DFT results

DFT-HSE06 gives Ag₂GeSiSe₄ in Fmm2, #42 a calculated smallest direct gap of 1.378 eV and a direction-averaged hole mass m_h (harmonic mean) of 0.563 m_0.
HSEsol gives Cd₆SeS₅ in P6̄2m, #189 a calculated smallest direct gap of 1.342 eV.
DFT-r2SCAN gives Sn₂RbCsO₃ in R3̄m, #166 (biaxial ε_∥ = -2.4%, (101̄0) plane) a calculated smallest direct gap of 1.289 eV.
DFT-HSE06 gives GaAl6P4As3 in R3m a calculated smallest direct gap of 2.490 eV.
Measurements on ZnMgO2 (alloy, P63mc) find a band gap of 4.5 eV (film). DFT-HSE06 gives ZnMgO₂ in P4/mmm, #123 (under uniaxial strain of +3% in the [110] direction, other dimensions fixed) a calculated smallest direct gap of 4.201 eV.
SCAN0 predicts that ZrCu₂Na₂S₄ in C2/m, #12 has a calculated smallest direct gap of 1.597 eV.
DFT-HSE06 gives K₂Fr₂OCl₂ in I4/mmm, #139 a calculated smallest direct gap of 2.212 eV and a direction-averaged hole mass m_h (harmonic mean) of 1.791 m_0.
Experimentally, AlN (F-43m) has a smallest direct gap of 5.93 eV (film, spectroscopic ellipsometry). MS-B86bl gives zinc blende AlN (under uniaxial strain of +4.5% in the [001] direction) a calculated smallest direct gap of 4.142 eV.
As measured, unstrained ZnO (zinc blende, F-43m) has a band gap of 3.27 eV. GW (G0W0 from r2SCAN) gives zinc blende ZnO (under uniaxial strain of +2.4% in the [001] direction, other dimensions fixed) a calculated smallest direct gap of 2.216 eV.
DFT-PBEsol gives Zn₂HgCdS₄ in Cm, #8 (under uniaxial strain of +1.5% in the [010] direction, other dimensions fixed) a calculated smallest direct gap of 0.913 eV.
DFT-r2SCAN predicts that LiAgNaSb in P6₃mc, #186 (biaxial ε_∥ = +1%, (0001) plane) (remark: doubtful: the gap is so narrow that the bands may be crossed or inverted) has a calculated smallest direct gap of 0.124 eV.
M06 gives Bi₃O₄Br in P4/mmm, #123 a calculated smallest direct gap of 3.341 eV and a median photon energy hν for optical transitions of 7.819 eV.
DD-RSH-CAM gives LaAcNa₂Se₄ in P2/m, #10 (using the Na₂AcYSe₄ cell parameters) a calculated smallest direct gap of 3.326 eV.
MS2 gives InAlGa2O6 in Cm a calculated smallest direct gap of 2.651 eV.
HISS gives KBiIn2I5Cl in P1 a calculated smallest direct gap of 3.111 eV, a direction-averaged hole mass m_h (harmonic mean) of 1.751 m_0, a polycrystalline shear modulus in the Voigt-Reuss-Hill approximation of 2.21 GPa, a VRH-averaged elastic modulus E of 6.18 GPa, a Poisson's ratio (Hill) of 0.398 and a longitudinal acoustic velocity (polycrystalline average) of 1.766 km s⁻¹.
r2SCAN0+SOC predicts that LaSe₂ in Immm, #71 has a calculated smallest direct gap of 2.944 eV.
In experiments on SnS (Pnma), the smallest direct gap is 1.39 eV (alpha-SnS, orthorhombic Pnma, single crystal, 27 K, spectroscopic ellipsometry). WC gives alpha-SnS a calculated smallest direct gap of 1.131 eV.
DFT-HSE06 gives alpha-LaS2 in P21/c a calculated smallest direct gap of 1.840 eV.
DFT-HSE06 predicts that InAg₂AlO₄ in P3̄m1, #164 (using the ScAg₂InO₄ cell parameters) has a calculated smallest direct gap of 2.884 eV.
r2SCAN+D3(BJ) predicts that 2H-CrS₂ (+5.4% [112̄0]/[0001] shear strain) has a calculated smallest direct gap of 0.966 eV.
DFT-r2SCAN predicts that SiGe in Pmma, #51 (biaxial ε_∥ = +1.5%, (010) plane) has a calculated smallest direct gap of 0.683 eV.
In experiments on AgGa0.5In0.5Te2 (alloy, I-42d), the band gap is 1.14 eV (film, optical absorption). evGW@r2SCAN predicts that Ag2InGaTe4 in I-4 (at 2 GPa) has a calculated smallest direct gap of 1.286 eV.
DFT-HSE06 gives TiSnS₂Se₂ in P3m1, #156 (at p = 8 GPa) a calculated smallest direct gap of 0.527 eV.
r2SCAN+rVV10 gives Zn₂Cd₂Se₃Te in R3m, #160 a calculated smallest direct gap of 0.883 eV.
GW (G0W0 from HSE06) predicts that half-Heusler PtTiGe in F4̄3m, #216 (under uniaxial strain of -0.75% in the [110] direction) has a calculated smallest direct gap of 2.348 eV.
revM06 predicts that ZnMg3S3Se in R3m (on the lattice of CdMg3S3Se) has a calculated smallest direct gap of 4.607 eV.
DFT-HSE06 gives BaInAs in P3m1 a calculated smallest direct gap of 0.953 eV and a direction-averaged hole mass m_h (harmonic mean) of 0.281 m_0.
HISS+SOC predicts that stannite HgCu₂SiTe₄ in I4̄2m, #121 (biaxial ε_∥ = +1%, (110) plane) has a calculated smallest direct gap of 0.950 eV, an energy relative to the unstrained structure of 1.820 meV/atom and a ⟨σ_∥⟩ (tension positive) of 1.043 GPa.
LAK gives AuCa₂N in R3̄m, #166 a calculated smallest direct gap of 1.167 eV.
HSE06+D3(BJ) gives PtHf₂Se₃Te₃ in Cm, #8 (under uniaxial strain of -3% in the [010] direction, other dimensions fixed) a calculated smallest direct gap of 0.659 eV.
MS2 predicts that InIrZrMg in F4̄3m, #216 (under uniaxial strain of +1.5% in the [110] direction) has a calculated smallest direct gap of 1.325 eV.
DFT-HSE06 gives Si2GeSn in P-4m2 a calculated smallest direct gap of 0.875 eV.